Computed values

Within EAM (force field), γ-AlTi (space group P4/mmm, #123) (ε_[110] = -1.6%, uniaxial) is found to have a total energy per atom referenced to zero strain of 1.597 meV per atom and a uniaxial tensile stress (negative in compression) of -1.886 GPa.
Within PET-OMAD-S (machine-learned potential), TiSc3N4 (space group Pm-3m, #221) is found to have an atomic volume of 11 Å³ per atom.
alpha-CoNaO2 (at 2.5 GPa) was studied in PBEsol, where its dilatation ΔV/V equals -1.594 %.
ZrTi2B6 (space group R-3m) was studied in PBEsol, where its crystal density equals 5.155 g/cm^3, its mean nearest-neighbour distance equals 1.979 Å, its lattice parameter a equals 5.315 Å, its length of lattice vector c equals 9.946 Å, its average bond length from Ti to its 12 closest atoms equals 2.424 Å and its average bond length from Zr to its 12 closest atoms equals 2.432 Å.
GaAl2N3 (space group I4/mmm, #139) was studied in PBEsol, where its frequency of the lowest Γ-point optical mode (negative values denote imaginary frequencies) equals 203.5 cm⁻¹, its relative permittivity εr (electronic contribution, averaged over directions) equals 5.985, its long-wavelength refractive index n∞ averaged over polarisation directions equals 2.446 and its optical birefringence (extraordinary minus ordinary) equals -0.026. Experiment gives GaAl2N3 (alloy, P63mc) a refractive index of 2.211 (film, along c, prism coupling at 632.8 nm).
Cu2TaZr (space group P-6m2, #187) was studied in r2SCAN, where its ΔHf equals 0.3 eV atom⁻¹.
NaCl-type BaO was studied in rigid-ion Morse (force field), where its atomic volume equals 21 Å³ per atom.
Within PBEsol, VTa2NbC4 (space group P4/mmm, #123) is found to have a frequency of the lowest Γ-point optical mode (negative values denote imaginary frequencies) of 146.5 cm⁻¹.
HfSiC2 (space group R3m, #160) (+1% biaxial (0001) strain at constant perpendicular cell length) was studied in PBEsol, where its total energy per atom referenced to zero strain equals 2.794 meV per atom and its average in-plane stress (σxx + σyy)/2 (tensile > 0) equals 3.726 GPa.
cubic Rb2S (+1.6% biaxial strain parallel to (001)) was studied in MS2, where its total energy per atom referenced to zero strain equals 1.437 meV per atom and its average in-plane stress (σxx + σyy)/2 (tensile > 0) equals 0.534 GPa.
Cd3HgS4 (space group P-43m) was studied in HSE06 (remark: doubtful: it includes the strain energy of another functional's geometry), where its excess enthalpy over a mechanical mixture of F-43m HgS and F-43m CdS equals 0.393 meV per atom.
RbLuTe2 (space group R-3m) was studied in r2SCAN, where its effective mass of electrons equals 0.44 m0.
HfNbTiN3 (space group I4mm) was studied in PET-OMat-S (machine-learned potential), where its ΔHf equals -1.5 eV atom⁻¹.
rock-salt SnSb was studied in PBEsol, where its electronic density of states near the Fermi level (within about 0.4 eV) equals 0.489 states/eV per atom, its elastic stiffness constant C11 equals 130.6 GPa and its maximum zone-centre vibrational frequency of the computational cell equals 127.4 cm⁻¹.
Within MACE-MPA-0 (machine-learned potential), SbGaNAs (space group Pmm2, #25) (remark: doubtful: it relaxed to a cell whose proportions differ from the given one's by over 8%) is found to have a frequency of the lowest Γ-point optical mode (negative values denote imaginary frequencies) of -99.54 cm⁻¹.
Within PBEsol, AlAg (space group P3m1) is found to have a calculated VBM–CBM gap of 0.0 eV.
VAs (space group P63/mmc, #194) was studied in r2SCAN, where its phonon-limited in-plane resistivity ρab at 300 K equals 45.26 μΩ-cm, its phonon-limited resistivity along the c axis at 300 K equals 29.93 μΩ-cm, its electron-phonon coupling parameter equals 0.258 and its electron mean free path (EMFP) at 300 K equals 4.642 nm. Experimentally, VAs (Pnma) has a resistivity of 473 μΩ cm (powder, 300 K, four-lead).
ordered NbAs0.5P0.5 (space group P-6m2, #187) was studied in PET-MAD-S 1.6 (machine-learned potential), where its frequency of the lowest Γ-point optical mode (negative values denote imaginary frequencies) equals 200.6 cm⁻¹.
Al2InBN4 (space group P-42m, #111) (ε_[001] = -1%, uniaxial) was studied in PBEsol, where its mean transverse normal strain equals 0.329 %.
InY2N3 (space group P-3m1, #164) was studied in PBE (remark: doubtful), where its direction-averaged hole mass mh (harmonic mean) equals 0.568 m0.
HfTiCN (space group P3m1, #156) was studied in MACE-MPA-0 (machine-learned potential), where its frequency of the lowest Γ-point optical mode (negative values denote imaginary frequencies) equals 176.1 cm⁻¹.
Within PET-MAD-S 1.6 (machine-learned potential), rutile RhO2 (-4.5% biaxial strain parallel to (110)) is found to have a total energy per atom referenced to zero strain of 90.11 meV per atom and an average in-plane stress (σxx + σyy)/2 (tensile > 0) of -34.73 GPa.
PtTiSi (space group F-43m, #216) was studied in LAK, where its ΔHf equals -1.0 eV atom⁻¹.
silver subfluoride (Ag2F) was studied in PBEsol, where its lattice parameter a equals 2.944 Å, its length of lattice vector c equals 5.730 Å, its crystal density equals 9.064 g/cm^3 and its mean nearest-neighbour distance equals 2.451 Å. In experiments on it, a = 2.99, c = 5.71 Å (CdI2 type (C6)) and the density is 8.75 g/cm³ (293 K).
Within PBEsol, GaBPSb (space group P3m1) (+1% biaxial strain in the (0001) plane) is found to have a direction-averaged hole mass mh (harmonic mean) of 0.227 m0, a total energy per atom referenced to zero strain of 2.698 meV per atom and an average in-plane stress (σxx + σyy)/2 (tensile > 0) of 2.256 GPa.
NbTa2C3 (space group I4/mmm, #139) was studied in r2SCAN, where its bulk modulus B0 equals 329 GPa.
Within PBEsol, β-CuPd (+2% strain along the [110] axis, no transverse cell relaxation) (remark: doubtful) is found to have an electronic density of states near the Fermi level (within about 0.2 eV) of 0.717 states/eV per atom.
hcp Re (space group P63/mmc) (-2.4% biaxial strain in the (0001) plane) was studied in revPBE, where its electronic density of states near the Fermi level (within about 0.2 eV) equals 0.727 states/eV per atom.
YInSc2N4 (space group R-3m, #166) was studied in PBEsol, where its crystal density equals 5.900 g/cm^3, its mean nearest-neighbour distance equals 2.284 Å, its lattice parameter a equals 3.279 Å, its length of lattice vector c equals 31.71 Å and its average distance from the Y site to its 6 nearest neighbors equals 2.373 Å.
Within PBE, fcc Ir (space group Fm-3m) (at 2.5 GPa) is found to have an atomic volume of 14 Å³ per atom. When Ir (Fm-3m) at ambient pressure is measured, the volume is 14.15 Å³/atom (diffraction).
rock-salt HfN (space group Fm-3m, #225) (at 20 GPa) was studied in r2SCAN, where its atomic volume equals 11 Å³ per atom. In the lab, HfN (Fm-3m) at ambient pressure shows a volume of 11.53 Å³/atom (diffraction).
Within PBEsol, B1 LaP is found to have a bulk modulus B0 of 78 GPa. When LaP (Fm-3m) is measured, the bulk modulus is 67 GPa.